{"formula": "scheelite-type BaWO4", "sg": "I41/a", "xc": "GGA-PBEsol", "average volume per atom [A^3/atom]": 16.6}
{"formula": "silver scandium sulfide AgScS2", "sg": "#122", "xc": "HSE", "average volume per atom [A^3/atom]": 24.5}
{"formula": "MoFeIr2 intermetallic", "sg": "#123", "xc": "MACE-MPA-0 (machine-learned potential)", "average volume per atom [A^3/atom]": 13.9}
{"formula": "Cu10AlIn intermetallic", "sg": "#189", "case": "1 + 1 superlattice", "xc": "MACE-MPA-0 (machine-learned potential)", "average volume per atom [A^3/atom]": 12.9}
{"formula": "D019 WIr3", "xc": "GGA-PBEsol", "average volume per atom [A^3/atom]": 14.3, "experiment": "volume = 14.35 Å³/atom (diffraction)"}
{"formula": "copper platinum cobalt oxide CuPtCo2O4", "sg": "#10", "case": "1 + 1 superlattice", "xc": "GGA-PBEsol", "average volume per atom [A^3/atom]": 9.9}
{"formula": "cobalt nickel silicide CoNiSi2", "sg": "#31", "case": "2 + 2 superlattice", "xc": "GFN1-xTB (tight binding)", "average volume per atom [A^3/atom]": 13.0}
{"formula": "PdCu4Au2", "sg": "P-4m2", "xc": "GGA-PBEsol", "average volume per atom [A^3/atom]": 14.5}
{"formula": "Cu3Sn", "sg": "P63/mmc", "xc": "SevenNet-0 (machine-learned potential)", "average volume per atom [A^3/atom]": 14.5, "experiment": "Cu3Sn (Cmcm): volume = 14.29 Å³/atom (293 K, diffraction)"}
{"formula": "TiFe2Al intermetallic", "sg": "#123", "xc": "PET-OMat-S (machine-learned potential)", "average volume per atom [A^3/atom]": 12.4}
{"formula": "Ti2NbMo3 intermetallic", "sg": "#12", "xc": "r²SCAN", "average volume per atom [A^3/atom]": 16.2}
{"formula": "LuHBr2", "sg": "#194", "xc": "rev-vdW-DF2", "average volume per atom [A^3/atom]": 20.9}